Simulation summary

FeNiP in P-62m was studied in r²SCAN+rVV10, where its volume equals 11.0 Å3/atom.

InNbTiZn in P4mm was studied in HISS, where its volume equals 17.2 Å3/atom.

MoN3Y in Ama2 (+1.5% isotropic strain within the (010) plane) was studied in r2SCAN, where its volume equals 14.8 Å3/atom.

In3GaAs2Sb2 in C2/m was studied in r²SCAN+SOC, where its volume equals 24.5 Å3/atom.

NaZnSb in F-43m was studied in BEEF-vdW, where its volume equals 26.5 Å3/atom. In the lab, NaZnSb (P4/nmm) shows a volume of 24.61 Å³/atom (diffraction).

Within r²SCAN-L, Pb3CdSnS5 in R3m is found to have a volume of 25.0 Å3/atom.

Hf4NiAl in I422 was studied in mBEEF, where its volume equals 18.3 Å3/atom.

Within PBEsol, CaGePt in Imm2 (at 3 GPa) is found to have a volume of 18.8 Å3/atom. In the lab, CaGePt (Pnma) at ambient pressure shows a volume of 19.59 Å³/atom (diffraction).

Al2PSb in Pmc21 (+2.4% uniaxial strain along [001]) was studied in r²SCAN+D3(BJ)-ATM, where its volume equals 24.7 Å3/atom.

Within HSE06, C5Si2Ta2Ti in P3m1 is found to have a volume of 12.3 Å3/atom.

Within HSE06, Nb2Pd3Zn6Zr in Imm2 is found to have a volume of 15.5 Å3/atom.

WC-type SeZr was studied in HISS, where its volume equals 19.7 Å3/atom.

Within PBEsol, CdCuPt2 in P4mm is found to have a volume of 15.0 Å3/atom.

Al2Mg2S3Te2 in P-3m1 was studied in HSE06+D3, where its volume equals 23.9 Å3/atom.

Within PBEsol, GaNiY in P-6m2 is found to have a volume of 18.1 Å3/atom.

Within PBEsol, CuIn2AsSe2 in I-4m2 is found to have a volume of 25.4 Å3/atom.

Within r²SCAN+rVV10, Sb3ScSe2Te4 in R3m is found to have a volume of 30.1 Å3/atom.

CdHg2MgTe4 in I-42m was studied in LDA, where its volume equals 33.6 Å3/atom.

Within PBEsol, AcLuNa2Se4 in P2/m is found to have a volume of 26.9 Å3/atom.

Ge2Lu2O7 in C2/m was studied in r2SCAN, where its volume equals 13.6 Å3/atom. Experiment gives Ge2Lu2O7 (P41212) a volume of 12.43 Å³/atom (diffraction).

CGeSi2 in P63mc was studied in r2SCAN, where its volume equals 15.2 Å3/atom.

ThO2 in Fm-3m (-1.5% uniaxial strain along [111]) was studied in MS0, where its volume equals 14.4 Å3/atom. Experimentally, unstrained ThO2 (Fm-3m) has a volume of 14.63 Å³/atom (diffraction).

LuO4Y in Cm was studied in revTPSS, where its volume equals 12.1 Å3/atom.

Within r²SCAN+SOC, CCuMo2 in P63/mmc is found to have a volume of 12.8 Å3/atom.